First-principles data

formula	space group	experiment	theory	result
1T-TiTe2	P-3m1	volume 26.76 Å³/atom (diffraction)	r2SCAN+rVV10	volume 27.3 Å³ per atom
monoclinic Na$_{3}$BP$_{2}$	P2$_{1}$/c	density 1.696 g/cm³ (monoclinic, single crystal, X-ray density)	r2SCAN+rVV10	density 1.75 g/cm³; energy above competing phases 26 meV/atom; cohesive energy 3.25 eV/atom
Ga2Hf5N3	R-3m	-	r2SCAN	energy of formation -1.34 eV per atom
Li12Zn3Al3Sn2	R3m	-	r2SCAN	volume 15.8 Å³ per atom